Formula, Space group, System, Functional, Remark, Result, measured
Pb2SSe, P4/nmm, -, HSE06@PBE, -, calculated widest gap near the Fermi level 0.569 eV; calculated gap between filled and empty levels 0.569 eV, "PbS0.5Se0.5 (alloy, Fm-3m): band gap = 0.33 eV (300 K)"
K3TaNb2O9, #38, "neutral K monovacancy (site 2 of 2), 30-atom cell", r²SCAN, "doubtful: the moment doesn't fit the electron count, so bands are partly filled on this k-mesh", calculated widest gap near the Fermi level 2.408 eV; calculated gap between filled and empty levels 0.000 eV, -
Sn2GeSiO8, #12, "neutral O monovacancy (next to 1 Ge, 1 Si and 1 Sn), 36-atom cell", HSE06@PBE, -, calculated widest gap near the Fermi level 2.495 eV; calculated gap between filled and empty levels 2.495 eV, -
ordered AlAs0.25Sb0.75, #38, "Pb replacing Al (next to 4 Sb), 1 in 16", MS2, -, calculated widest gap near the Fermi level 0.641 eV; calculated gap between filled and empty levels 0.000 eV, -
In2GaAlP4, #156, -, DFT-LDA, -, calculated widest gap near the Fermi level 0.506 eV; calculated gap between filled and empty levels 0.506 eV, "Al0.25Ga0.25In0.5P (alloy, F-43m): band gap = 2.25 eV (disordered alloy, at direct-indirect crossover composition)"
ordered Hf0.75Zr0.25O2, #25, "Si replacing Hf (site 2 of 2), 1 in 6", HSE06@PBE, -, calculated widest gap near the Fermi level 6.020 eV; calculated gap between filled and empty levels 6.020 eV, -
ordered Sn0.5Si0.5O2, #4, "Cl replacing O (site 3 of 8), 1 in 16", mBJ, -, calculated widest gap near the Fermi level 4.056 eV; calculated gap between filled and empty levels 0.064 eV, -
WMo3S6Se2, #156, "neutral W-on-Mo antisite defect (site 2 of 3), 36-atom cell", PBE0@PBE, -, calculated widest gap near the Fermi level 1.463 eV; calculated gap between filled and empty levels 1.463 eV, -
ordered Hf0.5Zr0.5O2, #4, -, DFT-LDA, -, calculated widest gap near the Fermi level 3.662 eV; calculated gap between filled and empty levels 3.662 eV, -
cubic perovskite CaSnO3, Pm-3m, "Sr substituting for Ca, 1 in 8", HSE06@PBE, -, calculated widest gap near the Fermi level 3.041 eV; calculated gap between filled and empty levels 3.041 eV, undoped CaSnO3 (Pnma): optical gap = 4.44 eV (at an unstated temperature)
NaH, #139, under +0.5% of biaxial strain in the (001) plane, HSE06@PBE, -, calculated widest gap near the Fermi level 4.842 eV; calculated gap between filled and empty levels 4.842 eV, -
BiInS3, -, freestanding sheet, DFT-LDA, -, calculated widest gap near the Fermi level 1.442 eV; calculated gap between filled and empty levels 1.442 eV, -
Li3Ag3Cl5Br, #156, "Cu replacing Ag (site 1 of 3), 1 in 9", GGA-PBE, -, calculated widest gap near the Fermi level 0.880 eV; calculated gap between filled and empty levels 0.880 eV, -
Zr2GeSiO8, #82, "Ta replacing Zr (site 1 of 2), 1 in 4", HSE06@PBE, -, calculated widest gap near the Fermi level 4.049 eV; calculated gap between filled and empty levels 1.813 eV; net spin moment of the cell 1 μB; largest spin moment on one atom 0.692 μB, -
MgZnAl4O8, #216, "neutral O monovacancy (next to 3 Al and 1 Zn), 28-atom cell", PBE0@PBE, -, calculated widest gap near the Fermi level 4.395 eV; calculated gap between filled and empty levels 4.395 eV, -
In2Ga3AlN6, #1, "Cd replacing In (site 1 of 2), 1 in 4", PBEsol+D3, -, calculated widest gap near the Fermi level 0.991 eV; calculated gap between filled and empty levels 0.000 eV, -